Simulation summary

FeNi (space group C2/m, No. 12) was studied in DFT-PBEsol, where its density of electronic states g(E) within roughly 0.2 eV on either side of the Fermi level equals 0.875 states/eV per atom, its Fermi velocity averaged over the Fermi surface equals 3.021 10⁵ m/s, its spin polarization around the Fermi energy equals -60.89 % and its maximum site-projected spin moment equals 2.602 Bohr magnetons. In experiments on FeNi (alloy, Fm-3m), the ordered moment is 2.6 μB (for Fe, neutron diffuse scattering).
Within DFT (r2SCAN), Ag2In (space group P63/mmc) is found to have a density of electronic states g(E) within roughly 0.2 eV on either side of the Fermi level of 0.229 states/eV per atom.
GaNi2As (space group Pmc21, No. 26) (under +4.5% shear between [010] and [001]) was studied in DFT-PBE, where its density of electronic states g(E) within roughly 0.2 eV on either side of the Fermi level equals 0.378 states/eV per atom, its energy difference ΔE with respect to the unstrained lattice equals 7.907 meV/atom and its shearing stress (τ) equals 4.075 GPa.
Within revPBE+D3(BJ), InCuLiS3 (space group Imm2, No. 44) is found to have a density of electronic states g(E) within roughly 0.2 eV on either side of the Fermi level of 0.364 states/eV per atom.
NbTiSi2 (space group Pmmm, No. 47) was studied in WC, where its density of electronic states g(E) within roughly 0.2 eV on either side of the Fermi level equals 0.572 states/eV per atom and its Fermi velocity averaged over the Fermi surface equals 4.868 10⁵ m/s.
Within AM05, CaRuO3 (calcium ruthenium trioxide) (space group I4/mcm, No. 140) (using the SrRuO3 cell parameters) is found to have a density of electronic states g(E) within roughly 0.2 eV on either side of the Fermi level of 0.790 states/eV per atom, a spin polarization around the Fermi energy of -19.49 % and a maximum site-projected spin moment of 0.801 Bohr magnetons.
Within DFT (LDA), MoTaTi2Si4 (space group Pmm2, No. 25) ((001)-plane biaxial strain: -0.75%) is found to have a density of electronic states g(E) within roughly 0.2 eV on either side of the Fermi level of 0.466 states/eV per atom.
Ni4GeSi3 (space group R3) (-3.6% biaxial strain in the (0001) plane) was studied in DFT (LDA), where its density of electronic states g(E) within roughly 0.2 eV on either side of the Fermi level equals 0.427 states/eV per atom, its energy difference ΔE with respect to the unstrained lattice equals 26.44 meV/atom and its avg. in-plane stress (+ = tension) equals -10.28 GPa.
ScGdTe2 (space group R-3m, No. 166) (under uniaxial strain of -1.6% in the [1-100] direction) was studied in DFT (r2SCAN) (remark: doubtful), where its density of electronic states g(E) within roughly 0.2 eV on either side of the Fermi level equals 0.648 states/eV per atom and its spin polarization around the Fermi energy equals -14.51 %.
Within r2SCAN+rVV10, PdPtSi (space group P-62m) is found to have a density of electronic states g(E) within roughly 0.2 eV on either side of the Fermi level of 0.172 states/eV per atom.
orthorhombic OsB2 (space group Pmmn) was studied in DFT-PBE, where its density of electronic states g(E) within roughly 0.2 eV on either side of the Fermi level equals 0.203 states/eV per atom.
NbTaC2 (space group R-3m, No. 166) was studied in RPBE, where its density of electronic states g(E) within roughly 0.2 eV on either side of the Fermi level equals 0.349 states/eV per atom and its Fermi velocity averaged over the Fermi surface equals 7.298 10⁵ m/s.
Pt5TlPb (space group P4/mmm) was studied in vdW-DF-cx, where its density of electronic states g(E) within roughly 0.2 eV on either side of the Fermi level equals 0.434 states/eV per atom.
SnIr2 (space group P63/mmc, No. 194) (at p = 10 GPa) was studied in DFT-PBEsol, where its density of electronic states g(E) within roughly 0.2 eV on either side of the Fermi level equals 0.570 states/eV per atom.
cubic barium plumbate was studied in PW91 (remark: doubtful), where its density of electronic states g(E) within roughly 0.2 eV on either side of the Fermi level equals 0.112 states/eV per atom.
TiZrS2Se2 (space group Pm, No. 6) ((100)-plane biaxial strain: -1.2%) was studied in DFT (LDA), where its density of electronic states g(E) within roughly 0.2 eV on either side of the Fermi level equals 0.177 states/eV per atom.
Within PBE+D3, rock salt silicon carbide is found to have a density of electronic states g(E) within roughly 0.2 eV on either side of the Fermi level of 0.144 states/eV per atom and a relative energy vs. the P63mc polymorph of 733.7 meV/atom.
ZnSiAs2 (space group P4/mmm) was studied in vdW-DF (remark: doubtful: it relaxed to a cell whose proportions differ from the given one's by over 8%), where its density of electronic states g(E) within roughly 0.2 eV on either side of the Fermi level equals 0.410 states/eV per atom and its Fermi velocity averaged over the Fermi surface equals 9.337 10⁵ m/s.
Cu2LiRbBr6 (space group I-4m2, No. 119) (at p = 1.5 GPa) was studied in DFT (r2SCAN), where its density of electronic states g(E) within roughly 0.2 eV on either side of the Fermi level equals 0.203 states/eV per atom.
ZrVC2 (space group P4/mmm) was studied in DFT (r2SCAN), where its density of electronic states g(E) within roughly 0.2 eV on either side of the Fermi level equals 0.472 states/eV per atom and its Fermi velocity averaged over the Fermi surface equals 4.129 10⁵ m/s.
Within DFT-PBEsol, PdCoSi2 (space group P21, No. 4) ((001)-plane biaxial strain: +2%, cell clamped out of plane) is found to have a density of electronic states g(E) within roughly 0.2 eV on either side of the Fermi level of 0.444 states/eV per atom, an energy difference ΔE with respect to the unstrained lattice of 12.66 meV/atom and an avg. in-plane stress (+ = tension) of 7.871 GPa.
Within DFT-PBEsol, ZrTiN2 (space group P-6m2) is found to have a density of electronic states g(E) within roughly 0.2 eV on either side of the Fermi level of 0.275 states/eV per atom.
MoWO5 (space group Amm2, No. 38) was studied in DFT-PBE, where its density of electronic states g(E) within roughly 0.2 eV on either side of the Fermi level equals 0.336 states/eV per atom.
Within WC, rock-salt LaS (space group Fm-3m) is found to have a density of electronic states g(E) within roughly 0.2 eV on either side of the Fermi level of 0.554 states/eV per atom, a Fermi velocity averaged over the Fermi surface of 7.204 10⁵ m/s, a Voigt–Reuss–Hill shear modulus of 44.53 GPa, a polycrystalline Young's modulus (Hill) of 114.9 GPa, an elastic constant C11 of 223.5 GPa and an elastic constant C12 of 25.14 GPa.
AlCoTaTi (space group Pmmm, No. 47) (under +2.25% shear between [001] and [100]) was studied in DFT-PBEsol, where its density of electronic states g(E) within roughly 0.2 eV on either side of the Fermi level equals 1.048 states/eV per atom and its Fermi velocity averaged over the Fermi surface equals 3.385 10⁵ m/s.
Within optB88-vdW, NbInS4 (space group P-6m2, No. 187) (under uniaxial strain of +2% in the [11-20] direction) is found to have a density of electronic states g(E) within roughly 0.2 eV on either side of the Fermi level of 1.054 states/eV per atom, an energy difference ΔE with respect to the unstrained lattice of 1.613 meV/atom and a stress along the uniaxial loading direction (positive for tension) of 1.241 GPa.
Within vdW-DF-cx, SnCd3S2Te2 (space group P4/mmm, No. 123) (at p = 1 GPa) is found to have a density of electronic states g(E) within roughly 0.2 eV on either side of the Fermi level of 0.191 states/eV per atom.
Within DFT-PBEsol, D022 Ni3V is found to have a density of electronic states g(E) within roughly 0.2 eV on either side of the Fermi level of 0.690 states/eV per atom and a Fermi velocity averaged over the Fermi surface of 2.637 10⁵ m/s.
Within DFT-PBEsol, NbCoCu (space group Imma) (-1.6% biaxial strain in the (001) plane) is found to have a density of electronic states g(E) within roughly 0.2 eV on either side of the Fermi level of 1.268 states/eV per atom, a maximum site-projected spin moment of 0.006 Bohr magnetons, an energy difference ΔE with respect to the unstrained lattice of 6.777 meV/atom and an avg. in-plane stress (+ = tension) of -5.415 GPa.
NbZr2TiSi4 (space group Pmmm, No. 47) was studied in DFT-PBEsol, where its density of electronic states g(E) within roughly 0.2 eV on either side of the Fermi level equals 0.529 states/eV per atom.
Within DFT (r2SCAN), a two-dimensional (2D) nanosheet of Pt2SeTe (using the Pt2STe cell parameters) is found to have a density of electronic states g(E) within roughly 0.2 eV on either side of the Fermi level of 0.538 states/eV per atom.
Within DFT (r2SCAN), Fe2SiP (space group Pmc21) (spins ferromagnetic) is found to have a density of electronic states g(E) within roughly 0.2 eV on either side of the Fermi level of 0.669 states/eV per atom, a spin polarization around the Fermi energy of -58.78 % and a maximum site-projected spin moment of 0.976 Bohr magnetons.